According to MACE-MPA-0 (machine-learned potential), In2Ga2PSb3 in Amm2 has an atomic volume of 30 Å^3/atom.
At the r²SCAN level, galena (PbS) in Fm-3m shows an atomic volume of 27 Å^3/atom. Experiment gives it a volume of 25.86 Å³/atom (120 K, diffraction).
At the GGA-PBEsol level, As2Pt in C2/m shows an atomic volume of 18 Å^3/atom. In the lab, As2Pt (Pa-3) shows a volume of 17.71 Å³/atom (diffraction).
At the r²SCAN level, Br3Cl3Rb2Te in Fmm2 shows an atomic volume of 33 Å^3/atom.
At the MACE-MPA-0 (machine-learned potential) level, Nb7W in Im-3m shows an atomic volume of 18 Å^3/atom.
At the MACE-MPA-0 (machine-learned potential) level, Al3As4Ga in P-43m shows an atomic volume of 23 Å^3/atom.
At the MACE-MPA-0 (machine-learned potential) level, Nb2RuWO8 in P-1 shows an atomic volume of 11 Å^3/atom.
According to LDA, Al2As3In8P6Sb in Pm has an atomic volume of 25 Å^3/atom.
According to EAM (force field), Mo3Ta2W2 in C2/m has an atomic volume of 16 Å^3/atom.
According to GGA-PBE, GeN3NaSi in Cm has an atomic volume of 12 Å^3/atom.
At the GGA-PBEsol level, Hf3ZrN4 in Pm-3m shows an atomic volume of 11 Å^3/atom.
At the GGA-PBEsol level, Zr2CN in P4/mmm shows an atomic volume of 12 Å^3/atom.
At the LDA level, TiSn4S10 in C2/m shows an atomic volume of 21 Å^3/atom.
At the GFN1-xTB (tight binding) level, Ge3Si4Sn in Fmm2 shows an atomic volume of 24 Å^3/atom.
At the GGA-PBEsol level, AgZn7 in P-6m2 shows an atomic volume of 14 Å^3/atom.
At the SevenNet-l3i5 (machine-learned potential) level, α-MnTe in P63/mmc (remark: not the ground state) shows an atomic volume of 23 Å^3/atom. In the lab, it shows a volume of 25.08 Å³/atom (diffraction).